Simulation summary

With DFT-LDA, we obtain for monoclinic MgZn2O3 (space group Cm) (under biaxial strain of -1.6% in the (001) plane) a lattice parameter along the a axis of 16.41 Å, a unit-cell parameter b of 3.170 Å, a c-axis length of 5.203 Å, a calculated density of 4.981 g/cm^3, an average nearest-neighbor distance of 1.938 Å and a shortest bond length from O to its first coordination sphere of 1.926 Å.
With DFT-LDA, we obtain for PbTiO4 (space group Cmmm) (-1.2% biaxial strain in the (001) plane) a lattice parameter along the a axis of 6.658 Å, a unit-cell parameter b of 6.681 Å, a c-axis length of 3.160 Å, a calculated density of 7.539 g/cm^3, an average nearest-neighbor distance of 1.970 Å and a shortest bond length from Ti to its first coordination sphere of 1.913 Å.
With r²SCAN, we obtain for rocksalt germanium carbide a lattice parameter along the a axis of 4.348 Å, a calculated density of 6.838 g/cm^3, an average nearest-neighbor distance of 2.174 Å, a shortest bond length from C to its first coordination sphere of 2.174 Å and a distance from carbon to the furthest atom in its first coordination sphere of 2.174 Å.
Calculations on Ba2ZrTiO6 (space group Fm-3m) with GGA-PBEsol yield a lattice parameter along the a axis of 8.142 Å, a calculated density of 6.273 g/cm^3, an average nearest-neighbor distance of 2.169 Å, a shortest bond length from Ti to its first coordination sphere of 1.976 Å and a distance from titanium to the furthest atom in its first coordination sphere of 1.976 Å.
Calculations on monoclinic ordered GeS0.5Te0.5 (space group Cm) with GGA-PBEsol yield a lattice parameter along the a axis of 7.132 Å, a unit-cell parameter b of 3.982 Å, a c-axis length of 6.802 Å, a calculated density of 5.554 g/cm^3, an average nearest-neighbor distance of 2.591 Å and an angle between the a and c axes of the conventional cell of 109.3 °.
With GGA-PBE, we obtain for monoclinic ordered Sn0.5Si0.5O2 (space group C2) (under biaxial strain of -1.2% in the (010) plane) a lattice parameter along the a axis of 9.033 Å, a unit-cell parameter b of 5.301 Å, a c-axis length of 9.065 Å, a calculated density of 3.227 g/cm^3, an average nearest-neighbor distance of 1.767 Å and a shortest bond length from Si to its first coordination sphere of 1.624 Å.
With GGA-PBEsol, we obtain for Cu4In (space group P-6m2) a lattice parameter along the a axis of 2.783 Å, a c-axis length of 20.48 Å, a calculated density of 8.919 g/cm^3 and an average nearest-neighbor distance of 2.576 Å.
With GGA-PBE, we obtain for MnCoPt3Pd3 (space group P-4m2) (-1.2% uniaxial strain along [001]) a lattice parameter along the a axis of 3.915 Å, a c-axis length of 7.723 Å, a calculated density of 14.28 g/cm^3, an average nearest-neighbor distance of 2.739 Å, a shortest bond length from Mn to its first coordination sphere of 2.768 Å and a distance from manganese to the furthest atom in its first coordination sphere of 2.772 Å.
Calculations on monoclinic PbSnO2 (space group P21/m) with rev-vdW-DF2 yield a lattice parameter along the a axis of 4.976 Å, a unit-cell parameter b of 3.969 Å, a c-axis length of 7.797 Å, a calculated density of 7.721 g/cm^3, an average nearest-neighbor distance of 2.229 Å and an angle between the a and c axes of the conventional cell of 91.16 °.
Calculations on kesterite CZTS with GGA-PBE yield a lattice parameter along the a axis of 5.470 Å, a c-axis length of 10.94 Å, a calculated density of 4.460 g/cm^3, an average nearest-neighbor distance of 2.345 Å, a shortest bond length from Zn to its first coordination sphere of 2.368 Å and a distance from zinc to the furthest atom in its first coordination sphere of 2.368 Å. In the lab, Cu2ZnSnS4 (I-4) shows a = 5.419, c = 10.854 Å (powder, stoichiometric, cooled at 1 K/h) and a density of 4.404 g/cm³ (single crystal).
Calculations on trigonal Pt3SSe5 (space group P3m1) with PBE+D3(BJ) yield a lattice parameter along the a axis of 3.741 Å, a c-axis length of 14.31 Å, a calculated density of 9.689 g/cm^3, an average nearest-neighbor distance of 2.502 Å, a shortest bond length from Pt to its first coordination sphere of 2.449 Å and a distance from platinum to the furthest atom in its first coordination sphere of 2.520 Å.
Calculations on orthorhombic CsCuBr3 (cesium copper tribromide) (space group C2221) (under biaxial strain of -1% in the (010) plane) with r²SCAN yield a lattice parameter along the a axis of 7.621 Å, a unit-cell parameter b of 12.89 Å, a c-axis length of 12.59 Å, a calculated density of 4.685 g/cm^3, an average nearest-neighbor distance of 2.664 Å and a shortest bond length from Cu to its first coordination sphere of 2.372 Å. As measured, CsCuBr3 (C2221) has a = 7.666, b = 12.776, c = 12.653 Å (diffraction, on the paper's own axes).